{"compound": "tetragonal Cu₃Zn₂Al", "space_group": "P4/mmm, #123", "method": "PBE", "density [g/cc]": 7.403, "mean distance to the closest neighbouring atom [Å]": 2.561, "cell length a [Å]": 2.981, "c [Å]": 8.792, "mean first-shell distance ⟨R⟩ for the Cu site [Å]": 2.725}
{"compound": "cubic Bi₂TiCoO₆", "space_group": "Fm3̄m, #225", "method": "r²SCAN", "remark": "doubtful: it includes the strain energy of another functional's geometry", "E_f [eV/atom]": -1.64}
{"compound": "monoclinic Ru₄PdNi₃Si₄", "space_group": "Pm, #6", "method": "PET-OMat-S (machine-learned potential)", "compression modulus [GPa]": 211}
{"compound": "Ge2SeS", "space_group": "Pmc21", "method": "MACE-MPA-0 (machine-learned potential)", "E_f [eV/atom]": -0.22}
{"compound": "trigonal InGaAs₂", "space_group": "P3m1, #156", "system": "+1.5% biaxial strain in (112̄0), no Poisson relaxation", "experiment": "Ga0.5In0.5As (alloy, F-43m): band gap = 0.72 eV (polycrystal, 300 K, direct, n = 5e16 to 2.5e18 cm-3, photoconductivity)", "method": "HSE06", "calculated band gap Eg [eV]": 0.18}
{"compound": "hexagonal CeNiPdAl₃", "space_group": "P6₃/mmc, #194", "method": "PBEsol", "N(E) within ~0.4 eV of EF [states/eV per atom]": 1.324}
{"compound": "tetragonal PbCdS₂", "space_group": "I4/mcm, #140", "method": "PBE0", "calculated band gap Eg [eV]": 0.92}
{"compound": "tetragonal Sn₂ZrTiO₆", "space_group": "P4/mmm, #123", "method": "PBEsol", "CBM effective mass [m0]": 0.24}
{"compound": "VSSe", "space_group": "P-6m2", "method": "PBE", "N(E) within ~0.2 eV of EF [states/eV per atom]": 0.439, "near-EF spin polarization [%]": -28.68, "maximum local spin moment [μB]": 1.139}
{"compound": "PbFe2O4", "space_group": "Cc", "system": "+0.75% shear strain between [010] and [001]", "method": "LDA", "net magnetization [μB per atom]": 0.00}
{"compound": "rock-salt NaF", "experiment": "volume = 12.49 Å³/atom (341 K, diffraction)", "method": "PET-MAD-S 1.6 (machine-learned potential)", "mean atomic volume [Å³/atom]": 12.1}
{"compound": "tetragonal ZrAl₃", "system": "at 5 GPa", "method": "PBEsol", "N(E) within ~0.2 eV of EF [states/eV per atom]": 0.263}
{"compound": "tetragonal NbZr₃O₈", "space_group": "P4̄m2, #115", "system": "at 4.5 GPa", "method": "rev-vdW-DF2", "remark": "doubtful", "N(E) within ~0.4 eV of EF [states/eV per atom]": 0.256}
{"compound": "orthorhombic In₂Al₂PSb₃", "space_group": "Pmm2, #25", "method": "PBE", "cell length a [Å]": 4.390, "lattice parameter b [Å]": 8.876, "c [Å]": 6.247, "density [g/cc]": 4.637, "mean distance to the closest neighbouring atom [Å]": 2.619}
{"compound": "rhombohedral Mg₃Ag₄In", "space_group": "R3̄m, #166", "system": "under biaxial strain of +1% in the (0001) plane", "method": "SevenNet-l3i5 (machine-learned potential)", "strain-induced change in total energy [meV/atom]": 1.020, "mean biaxial stress (tension positive) [GPa]": 0.849}
{"compound": "trigonal NbMoN₂", "space_group": "P3̄m1, #164", "method": "PET-MAD-S 1.6 (machine-learned potential)", "compression modulus [GPa]": 266}